DFT results

At the r2SCAN meta-GGA level, FeB (P-6m2) (+0.75% biaxial strain in the (11-20) plane) shows a volume of 8 Å³ per atom. Experiment gives unstrained FeB (Pnma) a volume of 8.23 Å³/atom (300 K, diffraction). According to PET-OMAD-S (machine-learned potential), tetragonal Ge1 O8 Ti3 (P-4m2, #115) has a volume of 11 Å³ per atom.